Calculated properties

SrMg(CO3)2 [R-3c]; r²SCAN; formation energy per atom -2.3 eV per atom
TlTeBrF6 [#160]; r2SCAN+rVV10; net magnetization 0.0 μ_B/atom
NiIBr [#62]; r2SCAN+rVV10; formation energy per atom -0.5 eV per atom
I-gold(I) bromide; r2SCAN+D4; cell volume per atom 28 Å^3/atom; vs expt.: volume 27.85 Å³/atom (diffraction)
AuNb3H2 [#40]; r²SCAN; K0 186 GPa
LuSeBr [#59]; HSE; calculated energy band gap 3.1 eV
TiCaGe3O9 [#188]; r2SCAN+rVV10; cell volume per atom 14 Å^3/atom
chromium nitride [#187]; GGA-PBE; crystal density 6.81 g/cc; energy of cohesion 5.21 eV per atom; total DOS at the Fermi energy 0.74 per eV per atom; vs expt.: CrN (NaCl type, Fm-3m): cohesive energy 5.14 eV per atom; CrN (cubic, Fm-3m): density 6.14 g/cm³ (theoretical)
Ag3NiTeF3 [P6322]; GGA-PBE; formation energy per atom -0.9 eV per atom
CuSrBa3O5 [#63]; r²SCAN; formation energy per atom -2.4 eV per atom
Au3AlCl6 [C2/m]; r2SCAN+rVV10; cell volume per atom 22 Å^3/atom
alpha-magnesium hydride; r²SCAN; calculated min. direct gap 5.25 eV
CoCrO4H2 [#26]; r²SCAN; net magnetization 0.0 μ_B/atom
MnSbO4 [#14]; r2SCAN+U; crystal density 5.92 g/cc
nickel sulfate [#63]; HSE; band gap narrowing due to parallel spin alignment (HSE06) 0.28 eV; HSE06 electronic gap with all magnetic moments aligned parallel 4.74 eV
PaScRa2O6 [#225]; GGA-PBE; crystal density 8.36 g/cc; energy of cohesion 6.53 eV per atom
SnZr2GeTe2 [#129]; r²SCAN; modulus of rigidity 61 GPa; elastic modulus (E) 149 GPa
RbK2AgO2 [Pnnm]; HSE; cell volume per atom 24 Å^3/atom
MgAuBr [P-3m1]; r2SCAN+rVV10; cell volume per atom 23 Å^3/atom
BiPd3Mg4 [#123]; GGA-PBE; occupied Pd d-band width (central 80% of states) 2.15 eV
SnEu3N [#221]; r²SCAN; K0 60 GPa
Al2DyGe2 [#164]; r²SCAN; crystal density 5.85 g/cc; energy above the convex hull of competing phases -46 meV atom⁻¹; total DOS at the Fermi energy 0.29 per eV per atom
CuSmO3 [#62]; r²SCAN; max. AM spin splitting 0.09 eV; mean altermagnetic band splitting 0.013 eV; altermagnetic (AM) stabilisation energy ΔE = min(E_non-AM) − min(EAM) 64.8 meV per magnetic atom
manganese(III) fluoride [#15]; HSE; calculated energy band gap 2.3 eV